DFT results

According to r2SCAN, Sc12Cu5Sn (space group Immm) (remark: the magnetic order is undecided) has a maximum on-site magnetic moment of 0.06 Bohr magnetons, a Js of 0.02 T, a magnitude of the spin polarisation of the Fermi-level density of states of 4 % and a FM stabilisation energy against the most favourable competing order of 3 meV per magnetic atom. At the DD-RSH-CAM with spin-orbit coupling level, Ag2CdSiSe4 (space group I-42m) shows a calculated excess of the smallest direct bandgap over the fundamental bandgap at the DD-RSH-CAM level of 0.02 eV. According to r2SCAN+rVV10, Ga₄Te₅S (space group No. 25) has a ρ of 5.26 g/cm3, an energy relative to competing phases of 26 meV/atom and an atomization energy per atom of 3.21 eV/atom. According to r2SCAN, Ga₂CuIr (space group No. 67) has a volume per atom of 13.6 Å³/atom. According to r2SCAN, the (100) facet of MnHfSi₂ (space group No. 55) has a γ_surf of 2.04 J m⁻². At the HSE06, on the structure from r2SCAN level, Gd3AlO6 (space group Cmc21) shows an ε_inf of 3.68. According to r2SCAN+rVV10, the (101̄1) facet of BaCs₄I₆ (space group No. 167) has a γ_surf of 0.22 J m⁻². At the r2SCAN level, ZnZr₂Sb₃ (space group No. 115) shows a lowest E_f (antisite pair) of 0.95 eV. According to r2SCAN, Cd₄TeSe₂S (space group No. 121) has a net spin moment of 0.00 μ_B/atom. According to the study of a defect (r2SCAN, against HSE06's band edges), a Cd substitutional on In in wurtzite InAs (space group No. 186) has an E_f(defect) at EF = (EV + EC)/2 for the most favorable chemical potentials of 0.50 eV. According to r2SCAN, VSnO₄ (space group No. 109) has a heat of formation of -2.20 eV/atom. At the r2SCAN level, Zr16FeSi7 (space group I422) shows a heat of formation of -0.70 eV/atom. According to r2SCAN, the (11-26) surface of PrMg2Ni8Pd (space group R-3m) has a workfunction of 3.92 eV. According to r2SCAN+U, Ti₂PbSrO₆ (space group No. 38) has a ρ of 6.53 g/cm3 and an energy relative to competing phases of 6 meV/atom. At the r2SCAN level, the (10-10) surface of Sc2Co3Ru (space group P63/mmc) shows a r2SCAN-calculated energy of nondissociative adsorption of H₂O of -1.00 eV. According to r2SCAN+rVV10, PbSb₂Te₄ (space group No. 166) has a ρ of 6.83 g/cm3, an energy relative to competing phases of 9 meV/atom and an atomization energy per atom of 2.87 eV/atom. According to PBEsol, interstitial O in Hf2AlN MAX phase (space group P63/mmc) has a binding energy for single-O insertion of 4.12 eV, a relaxation volume of one O interstitial of 2.2 Å3 and a difference in total cell magnetic moment (with minus without one interstitial O atom) of 0.00 Bohr magnetons. At the r2SCAN level, the (101̄1) facet of AlB2-type NbB₂ (space group No. 191) shows a γ_surf of 1.81 J m⁻². At the HSE06 level, ZnKSb (space group No. 194) shows a volume per atom of 31.8 Å³/atom. As measured, it has a volume of 31.24 Å³/atom (diffraction). At the r2SCAN level, Gd3Y5O12 (space group P1) shows an elastic shear modulus of 63 GPa and an E of 165 GPa. According to r2SCAN, Cu4Mo5O17 (space group P-1) has a separation between the STH level and the top of the valence band of 0.16 eV and a STH binding energy of 0.04 eV. According to r2SCANh, Al₁₆Si₈TeSe₇ (space group No. 82) has a volume per atom of 23.7 Å³/atom. At the r2SCAN+rVV10 level, Cd₃MgSe₄ (space group No. 215) shows a bulk modulus K of 53 GPa. At the r2SCAN level, Sr4InO5 (space group I4) shows a net spin moment of 0.00 μ_B/atom.